crystal; symmetry; system; method; remark; result; observed
Ti4GaGeN2; P-6m2; (11-20) surface, 6.0 Å film; r²SCAN; -; electronic density of states near the Fermi level (within about 0.2 eV) 0.553 states/eV per atom; -
(110)-oriented SrSn4 surface; Cmcm; 9.1 Å thick layer; r2SCAN+SOC; -; electronic density of states near the Fermi level (within about 0.2 eV) 0.466 states/eV per atom; -
Ir2PdSn4; R-3m; -; HSE; -; electronic density of states near the Fermi level (within about 0.2 eV) 0.344 states/eV per atom; -
(010)-oriented Hf2Ti3Ge4 surface; P21/c; 6.8 Å thick layer; r²SCAN; -; electronic density of states near the Fermi level (within about 0.2 eV) 0.836 states/eV per atom; -
(001)-oriented PtNiSi surface; P4/nmm; 12.0 Å thick layer; GGA-PBEsol; -; electronic density of states near the Fermi level (within about 0.2 eV) 0.269 states/eV per atom; -
HfMn2P2; -; (100) film, about 8 Å thick (on the ordered crystal's own axes), with Cr for the outermost Mn; r²SCAN; -; "electronic density of states near the Fermi level (within about 0.2 eV) 0.431 states/eV per atom; spin polarization P close to the Fermi level 19.59 %; maximum spin magnetic moment on a single atom 3.041 Bohr magnetons"; -
SrIr2As2; I4/mmm; (100) surface, 6.1 Å film; r2SCAN+SOC; -; electronic density of states near the Fermi level (within about 0.2 eV) 0.548 states/eV per atom; -
(10-10)-oriented Y2MnGa3 surface; P63/mmc; 14.3 Å thick layer; optB88-vdW; -; "electronic density of states near the Fermi level (within about 0.2 eV) 0.708 states/eV per atom; spin polarization P close to the Fermi level -14.29 %; maximum spin magnetic moment on a single atom 3.357 Bohr magnetons"; -
ScAuIn; P-6m2; (11-20) surface, 11.6 Å film; GGA-PBEsol; -; electronic density of states near the Fermi level (within about 0.2 eV) 0.931 states/eV per atom; -
(001)-oriented PtCu8 surface; I4/mmm; 7.3 Å thick layer; GGA-PBEsol; doubtful; electronic density of states near the Fermi level (within about 0.2 eV) 0.355 states/eV per atom; -
(110)-oriented V3Ir surface; Fm-3m; 10.5 Å thick layer; HISS+SOC; -; electronic density of states near the Fermi level (within about 0.2 eV) 0.457 states/eV per atom; -
(100)-oriented In4GeS3 surface; Pmmn; 8.3 Å thick layer; optPBE-vdW; -; electronic density of states near the Fermi level (within about 0.2 eV) 0.496 states/eV per atom; -
(110)-oriented ZrCd surface; P4/nmm; 6.5 Å thick layer; GGA-PBEsol; -; electronic density of states near the Fermi level (within about 0.2 eV) 1.366 states/eV per atom; -
(111)-oriented Rb2NbCl6 surface; Fm-3m; 5.7 Å thick layer; r²SCAN; -; electronic density of states near the Fermi level (within about 0.2 eV) 1.321 states/eV per atom; -
(100)-oriented Ba2CuO3 surface; Immm; 5.6 Å thick layer; HSE; doubtful; electronic density of states near the Fermi level (within about 0.2 eV) 0.261 states/eV per atom; -
(110)-oriented AgInBi surface; F-43m; 12.0 Å thick layer; HSE03; doubtful; electronic density of states near the Fermi level (within about 0.2 eV) 0.493 states/eV per atom; -
(11-20)-oriented TaNb2C2 surface; R-3m; 4.7 Å thick layer; HSEsol+SOC; -; electronic density of states near the Fermi level (within about 0.2 eV) 0.543 states/eV per atom; -
(11-20)-oriented Al2PAs surface; P-6m2; 10.9 Å thick layer; MVS; doubtful; electronic density of states near the Fermi level (within about 0.2 eV) 0.140 states/eV per atom; -
(0001)-oriented Nb3Se4 surface; P63/m; 8.6 Å thick layer; GGA-PBEsol; -; electronic density of states near the Fermi level (within about 0.2 eV) 0.869 states/eV per atom; -
Ti2ZrMoSe8; C2/m; sheet, 1 layer thick; rVV10; -; "electronic density of states near the Fermi level (within about 0.2 eV) 0.418 states/eV per atom; spin polarization P close to the Fermi level 18.95 %; maximum spin magnetic moment on a single atom 1.217 Bohr magnetons"; -
NbSn2S6; P-31m; sheet, 1 layer thick; r²SCAN; -; electronic density of states near the Fermi level (within about 0.2 eV) 0.226 states/eV per atom; -
GdCu2Si2; I4/mmm; -; TM; -; "electronic density of states near the Fermi level (within about 0.2 eV) 0.250 states/eV per atom; spin polarization P close to the Fermi level -3.60 %; maximum spin magnetic moment on a single atom 6.786 Bohr magnetons"; ordered moment = 7.2 μB (for Gd, give or take 0.4, at 2 K)
(110)-oriented Ba5Mg surface; P4/mmm; 6.1 Å thick layer; HSE; doubtful; electronic density of states near the Fermi level (within about 0.2 eV) 1.032 states/eV per atom; -
Co2ZnAl3; P4/mmm; -; MVS; -; "electronic density of states near the Fermi level (within about 0.2 eV) 0.254 states/eV per atom; spin polarization P close to the Fermi level 35.89 %; maximum spin magnetic moment on a single atom 0.765 Bohr magnetons"; -
TaIr; -; (101) film, about 11 Å thick ({210} on the underlying cubic axes), with Co for the outermost Ir; HSE; -; electronic density of states near the Fermi level (within about 0.2 eV) 0.540 states/eV per atom; -
(010)-oriented Y5CS5 surface; C2/m; 8.1 Å thick layer; HISS; -; electronic density of states near the Fermi level (within about 0.2 eV) 0.280 states/eV per atom; -
Ca2RuZn6; P-3m1; -; SG4; -; electronic density of states near the Fermi level (within about 0.2 eV) 0.416 states/eV per atom; -
NbW; Cmmm; (010) surface, 4.5 Å film; HSE; -; electronic density of states near the Fermi level (within about 0.2 eV) 0.783 states/eV per atom; -
(110)-oriented Zr5Fe4Rh surface; P4/mmm; 8.9 Å thick layer; HSE; -; "electronic density of states near the Fermi level (within about 0.2 eV) 0.488 states/eV per atom; spin polarization P close to the Fermi level 4.10 %; maximum spin magnetic moment on a single atom 2.950 Bohr magnetons"; -
(010)-oriented UFeSi surface; Pnma; 5.8 Å thick layer; GGA-PBEsol; -; electronic density of states near the Fermi level (within about 0.2 eV) 1.824 states/eV per atom; -
VMo2; I4/mmm; -; HSE; -; "electronic density of states near the Fermi level (within about 0.2 eV) 0.392 states/eV per atom; mean carrier speed at the Fermi energy 8.108 10⁵ m/s"; -
(10-10)-oriented Sc4RuCu2Ga surface; R-3m; 6.6 Å thick layer; GGA-PBEsol; -; electronic density of states near the Fermi level (within about 0.2 eV) 0.745 states/eV per atom; -